DFT-PBE predicts that ZrWHf2N4 [P-3m1] (on the lattice of ZrWMo2N4) has a calculated band gap Eg of 0.00 eV.
PET-OMat-S (machine-learned potential) predicts that GaAl2Sb2As [P3m1] has a formation energy from the elements of -0.19 eV per atom.
DFT-PBEsol gives Ti3VSi4 [Pmmm] (+2.4% [100] uniaxial strain) (remark: doubtful) an E_strained − E_unstrained of 3.579 meV per atom.
SevenNet-l3i5 (machine-learned potential) gives ZnGe2O5 [Cmcm] (remark: without LO-TO splitting) a highest-frequency Γ mode without LO–TO splitting of 802 cm⁻¹.
SCAN predicts that ZnTlGaO4 [R3m] (4.5 GPa) has a me* of 0.17 m₀.
DFT (LDA) predicts that W4S5Te3 [Pm] (at 1 GPa) (remark: doubtful: the gap is so narrow that the bands may be inverted) has a hole effective mass mh* harmonically averaged over directions of 1.283 m₀.
DFT-PBEsol predicts that TiNi2Al [Fm-3m] has a formation energy from the elements of -0.64 eV per atom.
Tersoff (force field) gives SiO2 (silica) [P6_322] ((11-20) in-plane biaxial strain of -0.75%) a volume of 16.3 Å3/atom. In the lab, unstrained SiO2 (P3121) shows a volume of 12.58 Å³/atom (diffraction).
GLLB-SC gives Ti2CO2 [I-4m2] (6 GPa) a calculated band gap Eg of 1.71 eV.
vdW-DF-C09 predicts that BiNb2AsS4 [P-3m1] has an average DOS within approximately ±0.2 eV of the Fermi level of 0.280 states/eV per atom.
GFN1-xTB (tight binding) gives hexagonal tungsten disulfide (remark: without LO-TO splitting) a highest-frequency Γ mode without LO–TO splitting of 450 cm⁻¹. Experimentally, it has a highest zone-centre phonon of 438.3 cm⁻¹ (powder, 300 K, infrared reflectance).
MACE-MPA-0 (machine-learned potential) gives InCu7O4 [C2/m] (under biaxial strain of -3% in the (001) plane, other dimensions fixed) an E_strained − E_unstrained of 12.66 meV per atom and an avg. in-plane stress (+ = tension) of -5.119 GPa.
DFT-HSE06 gives PbSiP2 [R3m] a calculated smallest valence-to-conduction band gap at the same k-point of 1.565 eV.
PET-MAD-S 1.6 (machine-learned potential) predicts that NbPF [Cmmm] (remark: without LO-TO splitting) has a highest-frequency Γ mode without LO–TO splitting of 487 cm⁻¹.
GFN1-xTB (tight binding) predicts that w-boron nitride [P6_3mc] has a calculated smallest valence-to-conduction band gap at the same k-point of 9.659 eV. In experiments on BN (hexagonal (layered), P63/mmc), the smallest direct gap is 6.42 eV (film, 300 K, photocurrent excitation spectroscopy).
MACE-MPA-0 (machine-learned potential) predicts that Ni2GeSi [P4/mmm] has a volume of 12.8 Å3/atom.
DFT-PBEsol predicts that Ge (germanium) [Ia-3] (3 GPa) has an average DOS within approximately ±0.2 eV of the Fermi level of 0.192 states/eV per atom.
DFT-PBEsol gives GeSi4 [R3m] (+2% uniaxial strain along [0001]) a mean lateral strain ε_lat of -0.340 %.
DFT-PBE predicts that CoNi2Si6 [I4/mmm] (under biaxial strain of +1% in the (110) plane, other dimensions fixed) has an average nearest-neighbor distance ⟨dNN⟩ of 2.339 Å, a shortest Ni–neighbor distance in the first coordination shell of 2.345 Å and a maximum first-shell Ni–neighbour separation r_max of 2.380 Å.
DFT-PBEsol predicts that Sc3Al2InN6 [P-1] (36% unlike-species pairs, P-1 ordering) has an energy relative to the Cm ordering of -6.948 meV per atom.
PBEsol+D3 gives Ga2PAs [Pmn2_1] ((001) in-plane biaxial strain of -1%) a calculated smallest valence-to-conduction band gap at the same k-point of 1.131 eV. Experiment gives GaP0.5As0.5 (alloy, F-43m) a smallest direct gap of 2.04 eV (polycrystal, 1e+17 carriers per cm³, 300 K, electroreflectance).
LDA+U gives ZnSnO2 [P4mm] (remark: doubtful) a me* of 0.34 m₀.
DFT (LDA) gives AuCuSn2 [R-3] (+2% biaxial strain in the (0001) plane, other dimensions held) a calculated band gap Eg of 0.00 eV.
DFT-HSE06 gives SnGeS2 [Cmc21] a calculated smallest valence-to-conduction band gap at the same k-point of 1.541 eV.
SevenNet-0 (machine-learned potential) predicts that Cu2AgF4 [Cmmm] has a lowest optical-branch frequency at the BZ center (negative for an imaginary mode) of -39.70 cm⁻¹.
PET-OMat-S (machine-learned potential) gives MgZnW2O8 [P2] a volume of 11.5 Å3/atom.
DFT-PBE gives Pd2GeSi [P2_1/m] a volume of 15.9 Å3/atom.
DFT-PBEsol predicts that KInP2S7 [C2] has a me* of 1.33 m₀.
DFT-PBE gives NiSnP2O8 [C2/m] a volume of 11.6 Å3/atom.
DFT (LDA) predicts that MgSnO2 [P4mm] has a calculated smallest valence-to-conduction band gap at the same k-point of 1.736 eV.
SevenNet-l3i5+D3(BJ) (machine-learned potential) gives SnSiO4 [P2] a formation energy from the elements of -2.09 eV per atom.
DFT-PBE gives Sr2MgBiO6 [Fm-3m] a compression modulus of 104 GPa.